DFT results

| crystal | symmetry | case | functional | result | measured |
|---|---|---|---|---|---|
| AlAg4O2 | R-3m | - | r2SCAN meta-GGA | magnetic moment per atom 0.00 μB per atom | - |
| SnInTe | P3m1 | wavelength: 300, thickness: 10 | PBEsol, from the optical spectrum | Drude plasma energy ħω_p 7.15 eV | - |
| CdSiO3 | R-3 | - | r2SCAN meta-GGA | crystallographic density Dx 6.05 g/cm^3; energy above the convex hull of competing phases 153 meV atom⁻¹; cohesive energy 5.04 eV atom⁻¹ | CdSiO3 (orthorhombic): density = 4.93 g/cm³ (298 K) |
| ScYS2 | R-3m | - | isotropic Eliashberg theory in r2SCAN | isotropic Eliashberg Tc 6.1 K | - |
| Li2NaPH2 | Pmc21 | - | r2SCAN+rVV10 | magnetic moment per atom 0.00 μB per atom | - |
| Rb2CdCr2O8·2H2O | P-1 | - | r2SCAN+rVV10 | maximum Brillouin figure of merit n⁷p²/(ρv) 296 10⁻⁹ m² s/kg; pressure coefficient of the mean refractive index 18.72 10⁻³ per GPa; highest photoelastic stress coefficient 11.78 per TPa; maximum acousto-optical figure of merit n⁶p²/(ρv³) for longitudinal sound waves 14.66 10⁻¹⁵ s³/kg | - |
| CaLi2SiO4 | Cm | - | r2SCAN meta-GGA | V/N 10.5 Å^3/atom | CaLi2SiO4 (I-42m): volume = 10.33 Å³/atom (diffraction) |
| V2Tl2Rb2O7 | P-3m1 | - | r2SCAN meta-GGA | crystallographic density Dx 5.40 g/cm^3; cohesive energy 4.88 eV atom⁻¹ | - |